DFT results

When the Er-Pt compound ErPt3 (space group Pm-3m) is calculated with vdW-DF-cx, the volume is 16.6 Å³ per atom. In the lab, it shows a volume of 16.63 Å³/atom (diffraction).
When USi3 (uranium trisilicide) (space group Pm-3m) is calculated with r²SCAN0, the volume is 16.6 Å³ per atom. Measurements on USi3 (Pm-3m) find a volume of 16.44 Å³/atom (diffraction).
We ran LAK on sulvanite-type copper niobium sulfide and found that its volume is 21.9 Å³ per atom. As measured, Cu3NbS4 (P-43m) has a volume of 20.80 Å³/atom (294 K, diffraction).
When ε-Cu3Sn (space group Cmcm) is calculated with vdW-DF2, the volume is 17.0 Å³ per atom. Experiment gives Cu3Sn (Cmcm) a volume of 14.27 Å³/atom (293 K, diffraction).
We ran optB88-vdW on hexagonal iron germanide (space group P6/mmm) and found that its volume is 14.4 Å³ per atom. Measurements on FeGe (P213) find a volume of 12.89 Å³/atom (diffraction).
We ran r2SCAN meta-GGA on the Ho-Rh compound HoRh (space group Pm-3m) and found that its volume is 19.4 Å³ per atom. When HoRh (Pm-3m) is measured, the volume is 19.26 Å³/atom (diffraction).
We ran r²SCAN+rVV10 on the nickel molybdenum oxide Ni2Mo3O8 (space group P6_3mc) and found that its volume is 10.7 Å³ per atom.
We ran r²SCANh on rock-salt LaSe (space group Fm-3m) and found that its volume is 28.3 Å³ per atom. In experiments on it, the volume is 27.65 Å³/atom (diffraction).